DFT results

crystal; space group; system; experiment; functional; remark; result
ReSeTe; Pm; -; -; DFT-LDA; -; density of states N(E) averaged over approximately E_F ± 0.4 eV 0.444 states/eV per atom
chalcopyrite magnesium silicon phosphide; -; -; band gap 2.34 eV (chalcopyrite, UV-vis-NIR transmittance); HSE06@PBE; -; calculated VBM–CBM gap 1.93 eV
MnNiCoPd; P4mm; -; -; r²SCAN; -; "density of states N(E) averaged over approximately E_F ± 0.2 eV 0.735 states/eV per atom; avg. Fermi velocity v_F 3.136 10⁵ m/s; spin polarization P close to the Fermi level -61.89 %; largest local magnetic moment (spin contribution) 3.790 Bohr magnetons"
Sr6CN2Te; P4/mmm; -; -; r²SCAN; -; cell volume per atom 25.9 Å3/atom
cristobalite-type boron phosphate; I-4; -1.5% axial strain along [110] at fixed cross-section; -; GGA-PBE; without LO-TO splitting; top zone-centre optical mode 1088 cm⁻¹
WOsP4; Cm; -; -; r²SCAN; -; density of states N(E) averaged over approximately E_F ± 0.2 eV 0.144 states/eV per atom
indium (In); I4/mmm; under an applied pressure of 4 GPa; In (I4/mmm) at ambient pressure: plasma energy 10.9 eV (unrestricted Drude plus two-Lorentz fit); GGA-PBE; -; "density of states N(E) averaged over approximately E_F ± 0.2 eV 0.437 states/eV per atom; avg. Fermi velocity v_F 15.31 10⁵ m/s; ħω_p (directional average) 10.91 eV; basal-plane Drude plasma energy ħω_p 11.12 eV; unscreened plasma frequency along c 10.47 eV; orientation-averaged ρλ product 6.827 10⁻¹⁶ Ω m²"
Cd2HgZn2S5; Cm; uniaxial strain ε = +0.5% along [010]; -; GGA-PBE; -; "strain energy per atom 0.086 meV/atom; axial stress under uniaxial loading (tensile positive) 0.297 GPa"
InGaSe2; R3m; uniaxial strain ε = +1.5% along [1-100]; -; DFT-LDA; -; "strain energy per atom 1.295 meV/atom; axial stress under uniaxial loading (tensile positive) 1.069 GPa"
Ra2SrP2O8; R-3m; -; -; PET-MAD-S 1.6 (machine-learned potential); -; bulk elastic modulus 70 GPa
HfSnSe2Te2; -; isolated sheet, uniaxial ΔL/L_0 = +4% along the in-plane direction orthogonal to a shortest lattice vector; -; GGA-PBE; -; "a-axis lattice constant 3.854 Å; unit cell dimension b 7.305 Å; mean nearest-neighbour (NN) spacing 2.735 Å; thickness t measured between outermost atomic centres 3.496 Å; shortest Se nearest-neighbour distance 2.577 Å; distance from Se to its farthest first-shell neighbor 3.519 Å"
ZrPb; Pm-3m; lattice fixed to that of LiPb; -; PET-OMat-S (machine-learned potential); without LO-TO splitting; top zone-centre optical mode 153 cm⁻¹
CrMnTe2; Pnnm; +1.5% biaxial strain in the (001) plane; -; DFT-LDA; -; cell volume per atom 19.3 Å3/atom
SnBiSbTe4; R3m; -; -; r2SCAN+SOC; -; density of states N(E) averaged over approximately E_F ± 0.2 eV 0.249 states/eV per atom
Pb6OTe5; C2/m; -2.4% equibiaxial strain in (001); -; GGA-PBE; -; "distance from O to its farthest first-shell neighbor 2.359 Å; perpendicular strain ε_⊥ along the (001) normal 1.441 %"
ScBi2AlO6; Imm2; -; -; MACE-MPA-0 (machine-learned potential); -; cell volume per atom 13.2 Å3/atom
AgCu2Al; P-6m2; -; -; GGA-PBEsol; -; cell volume per atom 13.7 Å3/atom
cubic sodium molybdate; -; -; highest zone-centre phonon 888 cm⁻¹ (cubic spinel, powder, 300 K, Raman spectroscopy); r²SCAN; without LO-TO splitting; top zone-centre optical mode 910 cm⁻¹
GeZrO4; Cmmm; -; -; rigid-ion Morse (force field); -; "Hill shear modulus 135.2 GPa; polycrystalline Young's modulus (Hill) 348.5 GPa; E − E(P-4m2) -398.4 meV/atom"
InCu7O4; C2/m; +3.6% equibiaxial strain in (001); -; GGA-PBE; doubtful; electron effective mass 0.23 m0
MgZnSe2; P3m1; (0001) biaxial strain, ε_∥ = +1.6%, ε_⊥ = 0; -; GGA-PBEsol; -; min. optical phonon freq. at Γ (imag. as negative) 53.21 cm⁻¹
MnFe; P4/mmm; uniaxial strain ε = +2.4% along [001]; -; GGA-PBEsol; doubtful; mean ε_trans -0.799 %
Ba3ZrHf2O9; P4/mmm; -0.5% biaxial strain in the (001) plane; -; GGA-PBE; -; electron effective mass 0.50 m0
Ni2GaBi; Pmn2_1; uniaxial strain ε = -1.5% along [001]; -; GGA-PBE; -; "density of states N(E) averaged over approximately E_F ± 0.2 eV 0.607 states/eV per atom; strain energy per atom 0.923 meV/atom; axial stress under uniaxial loading (tensile positive) -1.355 GPa"
LaB6; Pm-3m; +1.5% uniaxial strain along [001], other dimensions held; -; PET-OMat-S (machine-learned potential); -; "strain energy per atom 3.094 meV/atom; axial stress under uniaxial loading (tensile positive) 6.485 GPa"
BST50 (BaSrTi2O6); Pm; +1.6% equibiaxial strain in (100); -; GGA-PBEsol; -; "strain energy per atom 3.705 meV/atom; mean biaxial stress (tension positive) 3.256 GPa"
Sc2TaNbO8; P2; -2.25% axial strain along [001] at fixed cross-section; -; GGA-PBE; -; "strain energy per atom 5.566 meV/atom; axial stress under uniaxial loading (tensile positive) -6.785 GPa"
SnReS4; P-6m2; -; -; r2SCAN+rVV10; -; density of states N(E) averaged over approximately E_F ± 0.2 eV 0.344 states/eV per atom
PtWSe4; P2/m; -; -; rev-vdW-DF2; -; cell volume per atom 21.6 Å3/atom
BaFe2S3; Cmcm; +1.5% uniaxial strain along [100]; BaFe2S3 (Cmcm): a = 8.784, b = 11.219, c = 5.286 Å (diffraction, on the paper's own axes); GGA-PBE; doubtful; "a-axis lattice constant 8.886 Å; unit cell dimension b 10.65 Å; lattice parameter c 5.170 Å; calculated density 4.687 g/cc; mean nearest-neighbour (NN) spacing 2.356 Å; shortest Fe nearest-neighbour distance 2.171 Å"
HfSi2O6; C222; -; -; GGA-PBE; -; "calculated density 3.541 g/cc; mean nearest-neighbour (NN) spacing 1.664 Å; a-axis lattice constant 5.211 Å; unit cell dimension b 9.892 Å; lattice parameter c 6.016 Å; average Hf-site bond length (4 nearest neighbors) 1.941 Å"
CsPbBr2Cl; P4/mmm; +1% equibiaxial strain in (110); -; GGA-PBE; -; "strain energy per atom 0.718 meV/atom; mean biaxial stress (tension positive) 0.302 GPa"